Calculated properties

Ir7Co3Fe2 [Cmmm] by HSE => cell volume per atom 13.5 Å^3/atom
Ba3CaS4 [Cmmm] by GAM => bulk modulus B_0 42 GPa
Ca2CuO3 [Immm] by r²SCAN+SOC => density of states within about 0.4 eV of the Fermi energy 0.126 states/eV per atom
Ga2S2Te [Cc], (010) face, d_slab = 6.9 Å by HSE => IP 6.05 eV
Mo3Nb2Ti [Amm2], (010) face, d_slab = 11.4 Å by r²SCAN+SOC (remark: doubtful: it includes the strain energy of another functional's geometry) => γ_surf 2.54 J/m^2
CoFe2 [I4/mmm], (110) face, d_slab = 9.9 Å by r²SCAN+rVV10 (remark: doubtful: it includes the strain energy of another functional's geometry) => γ_surf 3.02 J/m^2
ZnCuNiZr [F-43m], neutral Ni vacancy, supercell size: 32 atoms, reference: pure elements by LDA (remark: doubtful: it includes the strain energy of another functional's geometry) => defect formation energy 1.15 eV
InAl3As3Sb [P3m1] by r²SCAN => electron effective mass 0.12 m_0
TiPtS3Se [P3m1], Sb substituting for S (site 3 of 3), 1 in 12 by r²SCAN+D3(BJ) => lattice parameter along the a axis 3.553 angstrom, lattice parameter c 10.86 angstrom, mean dopant–neighbour distance over the 3 closest atoms 2.824 angstrom, lattice volume change on a per-atom basis -0.467 %
Zr3Ti3CoSe2 [P-62m], Cl substituting for Se, 25% Cl by HSE => density of states within about 0.4 eV of the Fermi energy 0.490 states/eV per atom
RbCl3 [R-3m], Se substituting for Cl (4-fold site), 1 out of 24 by DD-r²SCANH => net μ_spin per cell 1 μB, largest on-site spin moment 0.428 μB
Cd3MgTe4 [Pm], vanadium substituting for Cd (site 3 of 3), 1 out of 12 by HSE12s => calculated largest energy gap near the Fermi level 1.738 eV, calculated energy gap between occupied and unoccupied states 1.738 eV, net μ_spin per cell 3 μB, largest on-site spin moment 2.664 μB
Ba4SrCa3Te8 [R-3m] by r²SCAN => enthalpy of formation -2.01 eV per atom
reidite (zirconium orthosilicate) [I41/a], Ir substituting for Si, x_Ir = 25% by PBEsol+SOC (remark: doubtful) => net μ_spin per cell 0.412 μB, largest on-site spin moment 0.245 μB, largest magnitude of the atomic orbital moment μ_L 0.156 μB
Sn2RuY, (001) slab, ~11 Å thick, indexed on the ordered crystal's axes by r²SCAN => density of states within about 0.2 eV of the Fermi energy 0.510 states/eV per atom
AlIn3Sc2N6 [Pmm2], neutral Sc vacancy (site 2 of 2), supercell size: 48 atoms, reference: pure elements by MACE-MPA-0 (machine-learned potential) => defect formation energy 6.18 eV
Mo3Ta4 [C2/m], (001) face, d_slab = 14.1 Å by GGA-PBEsol => calculated bandgap energy 0.00 eV
In9Au17Pd [I4mm] by r²SCAN => lattice parameter along the a axis 11.08 angstrom, lattice parameter c 8.445 angstrom
Al3Ag4 [Cm], (010) face, d_slab = 5.9 Å by HISS (remark: doubtful: it includes the strain energy of another functional's geometry) => γ_surf 0.99 J/m^2
AlCuCe [P-62m] by HSE => density of states within about 0.4 eV of the Fermi energy 0.458 states/eV per atom, electron spin polarization in an energy window around E_F 3.51 %, largest on-site spin moment 0.995 μB
Al5Ru6Nb [Immm], (001) face, d_slab = 12.7 Å by GGA-PBEsol => WF 4.77 eV
ZnBeS2 [Cm], (010) face, d_slab = 3.6 Å by GGA-PBEsol => electron affinity 2.78 eV
Rh11NiMg10P2 [Cm] by GGA-PBEsol => density of states within about 0.4 eV of the Fermi energy 0.352 states/eV per atom
CuRhCoMo [I-4m2] by LDA => density of states within about 0.4 eV of the Fermi energy 0.772 states/eV per atom
Au2CsP [Cmcm] by HSE12 => calculated minimum direct band gap 1.870 eV
MnTiTe4 [P-3m1] by LDA => density of states within about 0.4 eV of the Fermi energy 0.680 states/eV per atom, electron spin polarization in an energy window around E_F -17.59 %, largest on-site spin moment 2.792 μB
Zn2AgMg5 [I4/mcm] by r²SCAN => density of states within about 0.4 eV of the Fermi energy 0.284 states/eV per atom
CoFe11 [P-6m2], Ga substituting for Fe (site 1 of 6), x_Ga = 9.09% by r²SCAN (remark: doubtful) => net μ_spin per cell 26.99 μB
PtRh4Ti5 [P4/mmm] by PET-OMat-S (machine-learned potential) => stiffness matrix element C44 59.97 GPa, VRH Poisson's ratio 0.370, longitudinal wave velocity of the polycrystalline aggregate 5.231 km s⁻¹, transverse sound velocity v_t of the polycrystalline aggregate 2.376 km s⁻¹, θ_D from elastic constants 322.5 K
bridgmanite (magnesium metasilicate), Pb substituting for Mg, 1 out of 8 by GW (G0W0@r²SCAN) => calculated largest energy gap near the Fermi level 6.541 eV, calculated energy gap between occupied and unoccupied states 6.541 eV; vs lab value: undoped MgSiO3 (enstatite, Pbca): band gap 8.8 eV (300 K, normal-incidence specular reflectance)
CuPtF6 [P-31c], neutral Pt interstitial, 48-atom cell by r²SCAN => displacement d_max of the most displaced host atom 0.284 angstrom
Mg2PN3 [Cmc21] by HISS => calculated largest energy gap near the Fermi level 6.075 eV, calculated energy gap between occupied and unoccupied states 6.075 eV; vs lab value: band gap 5.0 eV (powder, diffuse reflectance)